{"formula": "ordered GaSe0.875S0.125", "case": "neutral gallium on the selenium site (GaSe) (site 3 of 3) in a sheet, 32-atom cell", "xc": "GGA-PBEsol", "remark": "doubtful", "net magnetic moment of the simulation cell (spin only) [Bohr magnetons]": 0.333, "maximum local spin moment [Bohr magnetons]": 0.044}
{"formula": "TiTaGeSi3", "sg": "C2, #5", "case": "(100) slab, 8.5 Å film", "xc": "GGA-PBE", "mean nearest-neighbour distance [Å]": 2.545, "film thickness measured between the outermost atomic centers [Å]": 6.688, "minimum interatomic distance [Å]": 2.455}
{"formula": "anhydrite II (calcium sulfate)", "case": "(001) slab, 7.0 Å film", "xc": "r²SCAN+D3(BJ)", "ionization potential [eV]": 7.5}
{"formula": "Li2AgCd", "sg": "F-43m, #216", "case": "(110) slab, 11.4 Å film", "xc": "r²SCAN+D3(BJ)", "remark": "doubtful", "density of states within about 0.2 eV of the Fermi energy [states/eV per atom]": 0.370}
{"formula": "TaNb5N6", "sg": "P-6, #174", "xc": "GGA-PBE", "remark": "doubtful: it includes the strain energy of another functional's geometry", "formation energy [eV atom⁻¹]": -1.2}
{"formula": "indium sulfide", "sg": "Imm2, #44", "observed": "In2S3 (R-3c): volume = 21.83 Å³/atom (diffraction)", "xc": "LDA", "atomic volume [Å3/atom]": 24}
{"formula": "ordered Ge0.8Si0.2", "sg": "C2/m, #12", "case": "(001) slab, 16.5 Å film, hydrogen-capped", "xc": "HSE06@PBE", "ionization potential [eV]": 4.9}
{"formula": "ordered W0.375Mo0.625N", "sg": "P-6m2, #187", "case": "phosphorus substitutional on nitrogen (PN) (site 4 of 4), 4.17% P", "xc": "GGA-PBEsol", "density of states within about 0.4 eV of the Fermi energy [states/eV per atom]": 0.409}
{"formula": "AgCuI2", "sg": "P21/m, #11", "case": "two-dimensional crystal, 1 layer", "xc": "HSEsol", "calculated Eg^dir [eV]": 2.974}
{"formula": "In6P3As2Sb", "sg": "P3m1", "xc": "GGA-PBE", "calculated electronic gap between occupied and empty levels [eV]": 0.000}
{"formula": "InGaAl4N6", "sg": "Cm, #8", "xc": "PBE+D3", "E_mix (ref. GaAl2N3 and InAl2N3, both Cm) [meV atom⁻¹]": 17.56}
{"formula": "CuSi2P3", "sg": "P3m1", "case": "(11-20) surface, 7.5 Å film", "xc": "PET-MAD-S 1.6 (machine-learned potential)", "surface energy [J/m^2]": 0.6}
{"formula": "ScGe2SbTe5", "sg": "P3m1, #156", "case": "neutral tellurium vacancy (VTe) (next to 3 Ge and 3 Sc), 36-atom cell", "xc": "HSE", "calculated widest gap in the density of states around EF [eV]": 0.774, "calculated electronic gap between occupied and empty levels [eV]": 0.774}
{"formula": "Ga2AlSb3", "sg": "Imm2, #44", "case": "(100) slab, 8.8 Å film", "xc": "HSEsol", "CBM depth below vacuum [eV]": 3.8}
{"formula": "B19′ NiTi", "case": "(010) slab, 8.0 Å film", "xc": "GGA-PBEsol", "density of states within about 0.2 eV of the Fermi energy [states/eV per atom]": 1.098}
{"formula": "HfZrTi2O8", "sg": "P1, #1", "xc": "GW (G0W0@PBE)", "calculated band gap Eg [eV]": 4.6}
{"formula": "titanium monoxide", "case": "(10-11)-cut slab, about 7 Å thick, with Se for the outermost O", "xc": "GGA-PBEsol", "mean nearest-neighbour distance [Å]": 2.024, "thickness excluding van der Waals radii [Å]": 8.266, "dNN between a substituted site and the rest of the film [Å]": 2.423}
{"formula": "SnGe2Si3N8", "sg": "Pm, #6", "case": "indium substitutional on silicon (InSi) (site 3 of 3), 11.1% In", "xc": "GGA-PBEsol", "lattice parameter along the a axis [Å]": 7.885, "cell parameter along the b axis [Å]": 3.077, "c [Å]": 8.073, "doped-site bond distance d_avg, averaged over the 4 nearest neighbours [Å]": 2.096, "ΔV/V (per-atom volumes) [%]": 3.274}
{"formula": "CdZnW2O8", "sg": "P2, #3", "xc": "TPSS", "calculated widest gap in the density of states around EF [eV]": 2.917, "calculated electronic gap between occupied and empty levels [eV]": 2.917}
{"formula": "Pb2TiTaO6", "sg": "P4/mmm, #123", "case": "neutral lead vacancy (VPb), 30-atom cell, from the pure elements", "xc": "revPBE", "remark": "doubtful: it includes the strain energy of another functional's geometry", "E_f [eV]": -1.5}
{"formula": "alpha-La3Al11", "case": "zinc substitutional on aluminum (ZnAl) (10-fold site), 9.09% Zn", "xc": "PBE+D3(BJ)", "density of states within about 0.4 eV of the Fermi energy [states/eV per atom]": 0.302}
{"formula": "Mg2ZnHgSeTe3", "sg": "Pm, #6", "xc": "GGA-PBEsol", "atomic volume [Å3/atom]": 31}
{"formula": "LaNi4Al", "sg": "P-6m2, #187", "xc": "GGA-PBEsol", "density of states within about 0.4 eV of the Fermi energy [states/eV per atom]": 0.665}
{"formula": "ordered Sn0.5Ge0.25Si0.25", "sg": "P3m1, #156", "case": "phosphorus substitutional on silicon (PSi) (next to 1 Ge and 3 Sn), 1 in 8", "xc": "r²SCAN", "energy of substitution [eV]": 0.0}
{"formula": "In6TeSe2S3", "sg": "Cm, #8", "case": "two-dimensional crystal, 2 layers", "xc": "PBE+D4", "remark": "doubtful: it includes the strain energy of another functional's geometry", "cleavage energy Ecl [J/m^2]": 0.3}
{"formula": "ZnGeBr6", "sg": "R3, #146", "case": "two-dimensional crystal, 3 layers", "xc": "HSE06@PBE", "calculated Eg^dir [eV]": 2.406}
{"formula": "InAlN2", "sg": "Pna21", "case": "(100) surface, 14.3 Å film", "xc": "LDA", "CBM depth below vacuum [eV]": 4.4}
{"formula": "aragonite-type lead carbonate", "case": "(010) slab, 7.7 Å film", "xc": "GGA-PBEsol", "CBM depth below vacuum [eV]": 3.3}
{"formula": "In2Ga2P3As", "sg": "Pmm2, #25", "case": "neutral arsenic on the phosphorus site (AsP) (site 2 of 2), 32-atom cell", "xc": "HSE06@PBE", "calculated widest gap in the density of states around EF [eV]": 1.300, "calculated electronic gap between occupied and empty levels [eV]": 1.300}
{"formula": "HfTiTe4", "sg": "P-3m1", "case": "Bi substituting for Hf, 1 in 4", "xc": "GGA-PBE", "remark": "doubtful: it includes the strain energy of another functional's geometry", "energy of substitution [eV]": 3.2}
{"formula": "Fe3Pt4Ni5", "sg": "P2/m, #10", "xc": "BLYP", "density of states within about 0.4 eV of the Fermi energy [states/eV per atom]": 0.886, "near-EF spin polarization [%]": -52.06, "maximum local spin moment [Bohr magnetons]": 3.095}
{"formula": "ordered NbAs0.5P0.5", "sg": "Imm2, #44", "case": "(010) slab, 5.1 Å film", "xc": "GGA-PBEsol", "surface energy [J/m^2]": 2.8}